First-principles data

## wurtzite LiBr
r2SCAN+D3(BJ) results
V/N: 24 Å^3/atom
expt.: LiBr (Fm-3m): volume = 20.81 Å³/atom (diffraction)

## Li<sub>6</sub>ZnO<sub>4</sub> (space group P4<sub>2</sub>/nmc, #137), +1.5% biaxial strain in the (001) plane, other dimensions held
rigid-ion Morse (force field) results
lowest zone-centre optic mode frequency (negative when imaginary): 149.3 cm⁻¹

## hcp Ag (space group P63/mmc)
EAM (force field) results
C<sub>44</sub>: 22.19 GPa

## hexagonal-diamond Ge (space group P6<sub>3</sub>/mmc, #194), -1.6% biaxial strain in the (10-10) plane
Tersoff (force field) results
remark: without LO-TO splitting
highest optical phonon frequency at Γ: 344 cm⁻¹
expt.: unstrained Ge (4-layer polytype, P63/mmc): highest zone-centre phonon = 299 cm⁻¹ (powder, Raman)

## VSe2, sheet
PBEsol results
workfunction: 5.0 eV

## InCuPtSn (space group F-43m, #216)
PBE results
V/N: 19 Å^3/atom

## ordered In<sub>0.2</sub>Ga<sub>0.8</sub>As (space group I-4m2, #119), -3% biaxial strain in the (110) plane
PBEsol results
lattice strain Δd/d<sub>0</sub> of the (110) planes: 2.801 %

## La2LuFeO6 (space group P4/mmm), at 5 GPa
PBEsol results
density of states at the Fermi level: 0.538 states/eV per atom
spin polarization P close to the Fermi level: -83.12 %
max. atomic spin moment m<sub>s</sub>: 2.156 Bohr magnetons

## AgCuIn (space group Imma, #74), on the lattice of AgCuHg
PW91 results
electronic density of states near the Fermi level (within about 0.2 eV): 0.325 states/eV per atom

## MgPbBi<sub>2</sub> (space group P4/mmm, #123), -2.4% biaxial strain in the (001) plane
PBEsol results
V/N: 28 Å^3/atom

## In<sub>2</sub>GaNSb<sub>2</sub> (space group P3m1, #156)
PET-MAD-S 1.6 (machine-learned potential) results
lowest zone-centre optic mode frequency (negative when imaginary): 36.47 cm⁻¹

## Ga<sub>4</sub>NPSb<sub>2</sub> (space group R3m, #160), at 1 GPa
PBEsol results
V/N: 22 Å^3/atom

## CdSnO<sub>3</sub> (space group C2/m, #12), +2.4% uniaxial strain along [010], other dimensions held
PBE results
m<sub>e</sub>*: 0.19 m₀

## hexagonal NiTe, -1% biaxial strain in the (0001) plane
LDA results
V/N: 17 Å^3/atom
expt.: unstrained NiTe (P63/mmc): volume = 18.15 Å³/atom (diffraction)

## ordered Ga<sub>0.25</sub>Al<sub>0.75</sub>N (space group P-4m2, #115), at 20 GPa
PBEsol+D3 results
V/N: 10 Å^3/atom

## Ni3Ga (space group Pm-3m)
PBEsol results
formation energy per atom: -0.3 eV atom⁻¹